Computed values

Crystal; Symmetry; Functional; Remark; E_form [eV/atom]; lab value
marcasite-type ruthenium diphosphide; Pnnm, orthorhombic; revPBE; -; -0.59; -
L12 LuPt3; Pm-3m; BEEF-vdW, with its ensemble's spread; -; -1.02; -
niobium pentabromide (NbBr5); P-1, triclinic; vdW-DF3-opt2; -; -0.87; NbBr5 (phase not stated): formation enthalpy = -556.84 kJ/mol, or -0.96188 eV/atom (298 K)
intermetallic LaRh; Cmcm, orthorhombic; r2SCANh; -; -0.85; formation enthalpy = -113 kJ/mol (298 K, high temperature calorimetry)
thorium oxyselenide (ThOSe); P4/nmm, tetragonal; vdW-DF-cx; -; -3.03; -
lead sesquioxide (Pb2O3); P2_1/c, monoclinic; revPBE; -; -0.81; formation enthalpy = -491.7 kJ/mol (298 K)
tetragonal pentatantalum trisilicide; -; DFT (r2SCAN); -; -0.66; formation enthalpy = -335 kJ/mol (298 K)
Cd12Ge17B8O58; P-4, tetragonal; HSE06+D3; -; -1.81; -
perovskite praseodymium scandate; -; HSE06+D3; -; -3.72; -
potassium metasilicate (K2SiO3); P2_1/c, monoclinic; PET-OMat (a learned potential that was trained on PBE), at its own relaxed structure and not DFT's; -; -2.33; K2SiO3 (phase not stated): formation enthalpy = -2.644 eV/atom (298 K)
intermetallic LaIr3; R-3m, rhombohedral; PET-OMat (a learned potential that was trained on PBE), at its own relaxed structure and not DFT's; -; -0.54; -
B1 potassium bromide; -; DFT-PBE; -; -1.77; formation enthalpy = -394 kJ/mol (298 K)
δ3-molybdenum mononitride; -; DFT (r2SCAN); -; -0.52; MoN (phase not stated): formation enthalpy = -70 kJ/mol, or -0.363 eV/atom
bixbyite lutetium oxide; -; HSEsol; -; -3.78; formation enthalpy = -1880 kJ/mol
K3Mo10O30 (potassium molybdenum oxide); C2/m, monoclinic; DFT-PBEsol; -; -2.05; -
ferroelectric LiTaO3; R3c; revPBE; -; -2.56; formation enthalpy = -1416 kJ/mol (rhombohedral, powder, 298 K, oxide melt solution calorimetry with thermochemical cycle)
potassium lead chloride (KPb2Cl5); P2_1/c, monoclinic; HSE06+D3; it relaxed far from the starting structure; -1.58; -
K2CuNbS4; Fddd; B3LYP; -; -1.29; -
CsCdAuS2 (cesium cadmium gold sulfide); Cmme, orthorhombic; DFT (r2SCAN); -; -0.89; -
WB4; P63/mmc; rev-vdW-DF2; -; -0.24; -
alpha-CsCl; Pm-3m; BEEF-vdW; -; -2.12; formation enthalpy = -103.5 kcal/mol (298.15 K)
MAX-phase Ti2AlN; -; DFT (r2SCAN); -; -1.29; -
rock-salt CaSe; Fm-3m; AM05; -; -2.01; formation enthalpy = -368.2 kJ/mol, or -1.908 eV/atom (single crystal, 298 K)
L12 scandium trialuminide; Pm-3m, cubic; vdW-DF3-opt2; -; -0.48; formation enthalpy = -174 kJ/mol (L12 ordered cubic, 300 K)
cesium tetrachloromercurate (Cs2HgCl4); Pnma, orthorhombic; PBE+D3; -; -1.57; -
manganese tetraboride (MnB4); P2_1/c, monoclinic; r2SCAN+D4; -; -0.26; -
europium(II,III) sulfide (Eu3S4); I-43d, cubic; optB86b-vdW; -; -2.12; -
SrAuSi3 (strontium gold silicide); I4mm, tetragonal; hybrid DFT (HSE06); -; -0.34; -
intermetallic Co2Al5; P6_3/mmc, hexagonal; optB88-vdW; -; -0.47; formation enthalpy = -70 kcal/mol (298 K)
Cs2CrO4; Pnma; vdW-DF2; -; -2.36; formation enthalpy = -1429 kJ/mol, or -2.116 eV/atom (orthorhombic)
Ag2PdO2 (silver palladium oxide); Immm, orthorhombic; BLYP; -; -0.26; -
Na2CdSnS4 (sodium cadmium tin sulfide); C2, monoclinic; r2SCAN+rVV10, corrected for spin-orbit coupling; -; -0.94; -